{"compound": "Si3GeO8", "space_group": "C2", "system": "neutral Li interstitial, 24-atom cell", "method": "SCAN", "calculated largest gap near EF [eV]": 3.216, "calculated energy gap between occupied and unoccupied states [eV]": 0.708}
{"compound": "cadmium metagermanate (CdGeO₃)", "space_group": "R3̄c, No. 167", "system": "(112̄0) slab, t_film = 7.9 Å", "method": "DFT (r2SCAN)", "electron affinity χ [eV]": 5.29}
{"compound": "indium monotelluride (InTe)", "space_group": "P6₃/mmc, No. 194", "system": "sheet, 1L nanosheet", "method": "r2SCAN+D3(BJ)", "calculated energy gap [eV]": 1.95, "measured": "InTe (P63/mmc): band gap 1.8 eV (film, 2 layers, scanning tunnelling spectroscopy)"}
{"compound": "15R-silicon carbide", "space_group": "R3m, No. 160", "system": "substitutional phosphorus impurity at the carbon site (site 1 of 5), 1 in every 20 substituted", "method": "DFT (PBEsol)", "cell parameter a [Å]": 3.109, "lattice parameter c [Å]": 38.16, "average nearest-neighbor distance at the 4-coordinate dopant site [Å]": 2.160, "change in average atomic volume [%]": 2.885}
{"compound": "NiCuAl", "space_group": "P3m1, No. 156", "method": "DFT (PBEsol)", "electronic DOS in a window of about ±0.4 eV centered on the Fermi energy [states/eV per atom]": 0.578}
{"compound": "Mo₃InTe₃", "space_group": "P6₃/m, No. 176", "method": "DFT (PBEsol)", "calculated energy gap between occupied and unoccupied states [eV]": 0.000}
{"compound": "ZrTiN", "space_group": "Cmmm, No. 65", "system": "neutral nitrogen vacancy defect (next to 4 Ti and 2 Zr), 24-atom supercell, referenced to the pure elements", "method": "PET-MAD-S 1.6 (machine-learned potential)", "formation enthalpy [eV]": 4.68}
{"compound": "L21 TiFe₂Sn(110) surface", "system": "t_film = 4.2 Å", "method": "DFT (PBEsol)", "remark": "doubtful", "mean nearest-neighbour (NN) spacing [Å]": 2.320, "height difference between the highest and lowest nuclei in the film [Å]": 2.831, "shortest nearest-neighbor distance [Å]": 2.229}
{"compound": "antiperovskite La₃InN", "method": "DFT (PBEsol)", "electronic DOS in a window of about ±0.4 eV centered on the Fermi energy [states/eV per atom]": 0.564}
{"compound": "face-centered cubic gold(311) surface", "system": "t_film = 12.5 Å", "method": "DFT (PBEsol)", "remark": "doubtful: it includes the strain energy of another functional's geometry", "specific surface energy [J/m2]": 1.20, "measured": "Au (Fm-3m): mean surface energy 1.39 J/m² (polycrystal)"}
{"compound": "NiAg(112̄0) surface", "space_group": "P6̄m2, No. 187", "system": "t_film = 8.2 Å", "method": "DFT (PBE)", "mean nearest-neighbour (NN) spacing [Å]": 2.500, "height difference between the highest and lowest nuclei in the film [Å]": 7.217, "shortest nearest-neighbor distance [Å]": 2.332}
{"compound": "Ni₂₀B₆Sn₃", "space_group": "Fm3̄m, No. 225", "method": "DFT (LDA)", "remark": "doubtful: the moment doesn't fit the electron count, so bands are partly filled on this k-mesh", "maximum site-projected spin moment [μB]": 0.047}
{"compound": "ordered Mg₀.₅Zn₀.₅Se", "space_group": "R3̄m, No. 166", "system": "neutral magnesium self-interstitial, 28-atom supercell, referenced to the pure elements", "method": "DFT (r2SCAN)", "formation enthalpy [eV]": 0.02}
{"compound": "GeSSe", "space_group": "P2₁/m, No. 11", "system": "sheet, 1L nanosheet", "method": "PBE+D3(BJ)", "E_f [eV/atom]": -0.18}
{"compound": "In₆Te₂Se₃S", "space_group": "Cm, No. 8", "system": "sheet, 1L nanosheet", "method": "PBE+D3", "remark": "doubtful", "electron affinity χ [eV]": 4.04}
{"compound": "SbSeI", "space_group": "Pnma", "system": "neutral F interstitial, 24-atom cell, from the pure elements", "method": "PBEsol+D3(BJ)", "remark": "doubtful: it includes the strain energy of another functional's geometry", "formation enthalpy [eV]": -1.70}
{"compound": "Th₃ScAs₄", "space_group": "Pm3̄m, No. 221", "method": "DFT (r2SCAN)", "ρ [g/cm3]": 8.274, "mean nearest-neighbour (NN) spacing [Å]": 2.967, "cell parameter a [Å]": 5.933, "mean interatomic distance between thorium and its 6 nearest neighbouring atoms [Å]": 2.967, "mean interatomic distance between scandium and its 6 nearest neighbouring atoms [Å]": 2.967}
{"compound": "Li₂AgPb", "space_group": "F4̄3m, No. 216", "method": "DFT (LDA)", "electronic DOS in a window of about ±0.2 eV centered on the Fermi energy [states/eV per atom]": 0.266, "average Fermi velocity [10⁵ m/s]": 10.12}
{"compound": "IrCo₂Ni₂Al₅", "space_group": "R3m, No. 160", "system": "substitutional tin impurity at the aluminum site (next to 4 Co and 4 Ni), with 20% tin", "method": "DFT (PBEsol)", "cell parameter a [Å]": 4.134, "lattice parameter c [Å]": 25.62, "average nearest-neighbor distance at the 8-coordinate dopant site [Å]": 2.590, "change in average atomic volume [%]": 5.431}
{"compound": "Fe₂Co₂PtNi(110) surface", "space_group": "P4/mmm, No. 123", "system": "t_film = 6.1 Å", "method": "DFT (PBE)", "specific surface energy [J/m2]": 1.96}
{"compound": "Ti₃Co₃SiGe₂", "space_group": "P6̄, No. 174", "method": "AM05", "volume [Å3/atom]": 13.0}
{"compound": "LiCrF₄", "space_group": "P2/m, No. 10", "method": "DFT (PBE)", "volume [Å3/atom]": 11.4}
{"compound": "Rh2SbSe8", "space_group": "P-1", "method": "revPBE", "electronic DOS in a window of about ±0.4 eV centered on the Fermi energy [states/eV per atom]": 0.394}
{"compound": "IrNi3", "space_group": "R-3m", "system": "(11-20) surface, 7.8 Å film", "method": "r2SCAN+rVV10", "remark": "doubtful", "work function Φ [eV]": 4.42}